Calculated properties

- orthorhombic TaW3Cu2 in No. 65, under uniaxial strain of -3% in the [010] direction: HSE06 volume 14.9 Å³ per atom
- rhombohedral Sr2CuO2I in No. 166, (0001) biaxial strain, ε = -2.4%: PET-MAD-S 1.6 (machine-learned potential) volume 23.1 Å³ per atom
- rhombohedral Mo2Cr3Fe in No. 166: MACE-MPA-0 (machine-learned potential) volume 13.0 Å³ per atom
- W in Im-3m: PBEsol+SOC volume 15.6 Å³ per atom; vs measured: volume 15.85 Å³/atom (diffraction)
- monoclinic Mg2Al in No. 11: revTPSS volume 20.5 Å³ per atom
- tetragonal Sr2Pd3CuBi4 in No. 115: PBEsol volume 24.7 Å³ per atom
- monoclinic Sn2PtSe5S in No. 8: rev-vdW-DF2 volume 24.0 Å³ per atom
- C4H8N10O8 in P-1, at 3 GPa: HSE06+D3(BJ) (remark: doubtful: the cell isn't fully relaxed) volume 8.6 Å³ per atom; vs measured: C4H8N10O8 (P-1) at ambient pressure: volume 9.79 Å³/atom (296 K, diffraction)
- orthorhombic WSnO4 in No. 52: HSE06 volume 13.9 Å³ per atom; vs measured: volume 13.65 Å³/atom (diffraction)
- orthorhombic Ti3MoAl2 in No. 65, (100) biaxial strain, ε = +1.5%: PBEsol volume 16.0 Å³ per atom
- wurtzite ZnSe in P63mc, -1.5% uniaxial strain along [1-100]: HSE06 volume 23.0 Å³ per atom; vs measured: unstrained ZnSe (P63mc): volume 22.39 Å³/atom (diffraction)
- monoclinic C2H6Se6 in No. 14, at 4 GPa: HSE06+D3(BJ) volume 13.9 Å³ per atom
- UIr2 in Fd-3m: CHGNet 0.3.0 (machine-learned potential) volume 17.6 Å³ per atom; vs measured: volume 17.64 Å³/atom (diffraction)
- YVOSe2 in C2/m, spins alternating (001) planes: PBEsol volume 17.2 Å³ per atom
- tetragonal CuIn5 in No. 123, (100) biaxial strain, ε = -3%: r2SCAN volume 22.7 Å³ per atom
- monoclinic IrRhSi2 in No. 11, (010) biaxial strain, ε = -1%: SevenNet-l3i5 (machine-learned potential) volume 14.2 Å³ per atom